First-principles data

When Pd2FeAu (P4/mmm) is calculated with PET-OMat-S (machine-learned potential), the lowest zone-center optical phonon frequency (negative if imaginary) is 76.79 cm-1.

We ran MACE-MPA-0 (machine-learned potential) on Cu3Ir4Pb2 (P-3m1) and found that its E_form is 0.40 eV per atom.

When ZrAuAl (F-43m) ((001) in-plane biaxial strain of -1%) is calculated with DFT-r2SCAN, the strain energy per atom is 2.555 meV/atom and the ⟨σ_∥⟩ (tension positive) is -1.986 GPa.

We ran DFT-HSE06 on MnP-type WP ((010) in-plane biaxial strain of -1%) and found that its lowest zone-center optical phonon frequency (negative if imaginary) is 132.0 cm-1.

We ran DFT-HSE06 on scheelite-type ScVO4 (I41/a) and found that its crystallographic density D_x is 4.263 g/cm^3, its average nearest-neighbor distance is 1.792 Å, its cell length a is 4.837 Å, its lattice parameter c is 10.65 Å and its average distance d_avg from Sc to the 8 nearest atoms is 2.232 Å. In experiments on ScVO4 (I41/amd), the density is 3600 kg/m³.

We ran DFT-PBEsol on NbTa2Ru3 (Cmmm) (remark: doubtful: the cell and its end members may not have kept one structure) and found that its energy of mixing ΔE_mix (reference states: NbTa5 and NbRu5, both in space group Cmmm) is -155.8 meV/atom.

When CaSnS2 (P4/mmm) ((001) in-plane biaxial strain of -1.5%) is calculated with B3LYP, the cell volume per atom is 24.4 A^3/atom.

We ran rVV10 on Al2Se2S (Cm) and found that its E_form is -0.94 eV per atom.

When LiNbS3 (R3c) is calculated with PBEsol+DMFT, the computed energy gap is 1.12 eV.

When MgZnSe2 (I-42d) is calculated with SCAN+rVV10, the E_form is -1.08 eV per atom.

We ran PET-OMat-S+D3(BJ) (machine-learned potential) on CaMgVI6 (P312) and found that its E_form is -1.34 eV per atom.

When MoPt2Ni2 (C2/m) is calculated with DFT-r2SCAN (remark: without LO-TO splitting), the top zone-centre optical mode is 217 cm-1.

When Ga4Al2N4SbP (Cm) is calculated with optB86b-vdW (remark: doubtful: it includes the strain energy of another functional's geometry), the E_form is -0.40 eV per atom.

We ran WC on Sc2CF2 (P-3m1) and found that its computed minimum vertical band gap is 1.350 eV.

When Ga7N3Sb2As2 (P1) is calculated with DFT (LDA) (remark: doubtful: it includes the strain energy of another functional's geometry), the E_form is -0.27 eV per atom.

We ran WC on Ni3InSn2 (P6/mmm) ((0001) in-plane biaxial strain of +3%) and found that its density of states within about 0.2 eV of the Fermi energy is 0.377 states/eV per atom.

We ran r2SCAN+SOC on Nb3WB4 (Cm) and found that its E_form is -0.75 eV per atom.

When WIr7 (Fm-3m) is calculated with DFT-PBEsol, the E_form is -0.14 eV per atom.

When Lu2O3 (R-3) is calculated with DFT-PBEsol (remark: without LO-TO splitting), the top zone-centre optical mode is 620 cm-1. When Lu2O3 (Ia-3) is measured, the highest zone-centre phonon is 612 cm⁻¹ (Raman).

We ran DFT-HSE06 on Ba2SrS3 (Immm) and found that its lowest zone-center optical phonon frequency (negative if imaginary) is 77.05 cm-1.

We ran DFT-r2SCAN on L10 NiPd and found that its lowest zone-center optical phonon frequency (negative if imaginary) is 178.9 cm-1.

We ran DD-r2SCANH on orthorhombic LaYO3 (Pnma) (+1.2% biaxial strain in the (001) plane) and found that its computed minimum vertical band gap is 7.345 eV.

When HfNbCSb (P6_3mc) is calculated with HISS+SOC, the cell volume per atom is 16.3 A^3/atom.

We ran DFT-PBEsol on KLiZnO2 (P3m1) and found that its c13 is 41.19 GPa, its c33 is 148.0 GPa, its c44 is 42.83 GPa, its isotropic Poisson ratio (VRH) is 0.254, its v_L (polycrystal) is 5.956 km s⁻¹ and its transverse elastic wave velocity in the polycrystal is 3.420 km s⁻¹.